Simulation summary

According to MACE-MPA-0 (machine-learned potential), In₃GaTe₄ (I422) (-2.4% [001] uniaxial strain) has a cell volume per atom of 32.3 Å^3/atom.
According to GGA-PBEsol, spinel Lu₂CdSe₄ has a cell volume per atom of 26.8 Å^3/atom.
In experiments on Bi2MoO6 (Pca21), the volume is 13.64 Å³/atom (diffraction). According to MACE-MPA-0 (machine-learned potential), Bi2MoO6 (Cmce) has a cell volume per atom of 14.1 Å^3/atom.
At the SevenNet-0 (machine-learned potential) level, cobalt aluminide (R3̄m) shows a cell volume per atom of 12.8 Å^3/atom.
At the GGA-PBE level, Mn₂SeTe (P6̄m2) (+1% isotropic strain within the (112̄0) plane) shows a cell volume per atom of 21.3 Å^3/atom.
According to GGA-PBEsol, MgZn₇O₈ (Amm2) has a cell volume per atom of 11.8 Å^3/atom.
At the r²SCAN level, Sn₄SSeTe₂ (P2/m) shows a cell volume per atom of 28.7 Å^3/atom.
According to PET-MAD-S 1.6+D3(BJ) (machine-learned potential), Cd₃Be₃SSe₅ (P3m1) (-3% isotropic strain within the (0001) plane) has a cell volume per atom of 20.8 Å^3/atom.
In the lab, GaN (P63mc) shows a volume of 11.52 Å³/atom (diffraction). According to PET-MAD-S 1.6 (machine-learned potential), gallium nitride (P6₃/mmc) has a cell volume per atom of 9.7 Å^3/atom.
According to LDA, Ge₂As₂Te₅ (P3̄m1) (pressurized to 1 GPa) has a cell volume per atom of 25.9 Å^3/atom.
According to GGA-PBEsol, GeNbCSn (Pmm2) (at 4.5 GPa) has a cell volume per atom of 18.5 Å^3/atom.
When Li3Pb (Fm-3m) is measured, the volume is 18.69 Å³/atom (diffraction). According to GGA-PBE, Li₃Pb (Fm3̄m) has a cell volume per atom of 18.8 Å^3/atom.
At the EAM (force field) level, FePtPd₆ (Cmcm) shows a cell volume per atom of 14.3 Å^3/atom.
According to PET-MAD-S 1.6 (machine-learned potential), Al2PAs (Ima2) has a cell volume per atom of 21.7 Å^3/atom.
According to GGA-PBE, AgCd₂GaO₄ (P2/m) has a cell volume per atom of 12.9 Å^3/atom.
Measurements on FeB (Pnma) find a volume of 8.23 Å³/atom (300 K, diffraction). At the GGA-PBE level, iron monoboride (Cmcm) shows a cell volume per atom of 8.0 Å^3/atom.